Formula & Space group & System & Theory & V/N [Å3/atom] & observed \\
\hline
LaVO4 & I41/a & at 1.5 GPa & GGA-PBEsol & 13.0 & LaVO4 (P21/c) at ambient pressure: volume 13.91 Å³/atom (diffraction) \\